1. ordered Ga$_{0.25}$Al$_{0.75}$N (#215): SevenNet-l3i5 (machine-learned potential) V/N 10.9 A^3/atom
2. Fe$_{3}$GeS$_{4}$O (#187): MACE-MPA-0 (machine-learned potential) V/N 17.8 A^3/atom
3. PtNi3 (Pmmm): DFT (LDA) DOS within ~0.2 eV of E$_{F}$ 1.658 states/eV per atom, average Fermi velocity 2.217 10⁵ m/s, spin polarization P close to the Fermi level -59.64 %, max. atomic spin moment m$_{s}$ 0.633 Bohr magnetons
4. KMnCrF$_{6}$ (#74): DFT-r2SCAN net magnetic moment μ 0.89 μ_B/atom
5. rubidium iron molybdate (RbFeMo$_{2}$O$_{8}$) (#164), +3% strain applied along the [1-100] axis: PBE+U net magnetic moment μ 0.42 μ_B/atom
6. LiRh$_{2}$As (#225), at p = 12 GPa: PET-OMat-S (machine-learned potential) V/N 12.2 A^3/atom
7. PdCoNi$_{6}$ (#166): DFT-PBEsol E$_{f}$ 0.13 eV atom⁻¹
8. InAlNSb (#156), uniaxial [0001] strain of +2%, laterally clamped: DFT (LDA) DOS within ~0.2 eV of E$_{F}$ 0.249 states/eV per atom, energy relative to the unstrained structure 4.080 meV/atom, uniaxial stress (+ tensile, − compressive) 2.965 GPa
9. ordered Ga$_{0.5}$Al$_{0.5}$N (#31), -2.4% strain applied along the [100] axis: DFT-PBE lattice constant a 3.096 Å, b-axis length 5.534 Å, cell parameter along the c axis 5.156 Å, theoretical density 4.689 g/cc, mean nearest-neighbour distance 1.907 Å, smallest first-neighbour distance of aluminum 1.893 Å
10. Ba$_{2}$PCl (#166): PBE+D3(BJ) (remark: doubtful) average electronic part of the relative permittivity 5.688, mean long-wavelength refractive index 2.385
11. GeSb2S2Te2 (R3m): HSE03 (remark: doubtful: the step to a band edge, which was taken from another method's bands, may not hold here) calculated lowest direct bandgap 0.473 eV
12. CdHgSTe (#160), at p = 1.5 GPa: Stillinger-Weber (force field) (remark: without LO-TO splitting) highest-frequency Γ mode without LO–TO splitting 338 1/cm
13. CoV2P2O10 (P21/c): PBE+U V/N 11.8 A^3/atom
14. rutile NiF2 (P42/mnm), -1.6% biaxial strain in the (001) plane: PBE+U calculated lowest direct bandgap 4.693 eV [experimental value: unstrained NiF2 (P42/mnm): band gap = 9.0 eV]
15. blue gold (AuIn$_{2}$): PET-MAD-S 1.6 (machine-learned potential) V/N 23.7 A^3/atom [experimental value: volume = 22.91 Å³/atom (diffraction)]
16. bcc metallic lithium: rev-vdW-DF2 DOS within ~0.2 eV of E$_{F}$ 0.469 states/eV per atom, average Fermi velocity 8.671 10⁵ m/s, modulus of rigidity (Hill average) 5.13 GPa, Hill Young's modulus E$_{H}$ 13.64 GPa, elastic tensor component C$_{11}$ 15.09 GPa, elastic tensor component C$_{12}$ 12.48 GPa [experimental value: shear modulus = 4.24 GPa, Young's modulus = 11.4 GPa (β (bcc, A2)), C11 = 13.5 GPa (bcc, 298 K), C12 = 11.44 GPa (bcc, single crystal, 298 K)]
17. cubic perovskite calcium tin oxide: DFT-PBEsol V/N 13.0 A^3/atom [experimental value: volume = 10.97 Å³/atom (diffraction)]
18. PbSi$_{7}$C$_{4}$Ge$_{4}$ (#156): LAK calculated band-gap energy 0.00 eV
19. ordered AlP$_{0.5}$As$_{0.5}$ (#31): PET-OMAD-S (machine-learned potential) (remark: without LO-TO splitting) highest-frequency Γ mode without LO–TO splitting 423 1/cm
20. ordered CdSe$_{0.5}$Te$_{0.5}$ (#156): DFT (LDA) E$_{f}$ -0.43 eV atom⁻¹
21. MnNbPSb (P3m1), at 2 GPa: DFT-PBEsol lattice constant a 3.320 Å, cell parameter along the c axis 6.751 Å, theoretical density 7.746 g/cc, mean nearest-neighbour distance 2.427 Å, Nb-site bond length averaged over the 3 nearest neighbours 2.499 Å
22. InAlPAs (#156): DFT-PBEsol lattice constant a 4.064 Å, cell parameter along the c axis 6.726 Å, theoretical density 4.274 g/cc, mean nearest-neighbour distance 2.473 Å
23. Au$_{3}$Ag$_{3}$Ga$_{2}$ (#187): PET-OMat-S (machine-learned potential) (remark: without LO-TO splitting) highest-frequency Γ mode without LO–TO splitting 154 1/cm
24. η-AuSn$_{4}$ (#68): DFT-PBEsol E$_{f}$ -0.13 eV atom⁻¹ [experimental value: AuSn4 (η, Aea2): formation enthalpy = -38.7 kJ/mol (273 K)]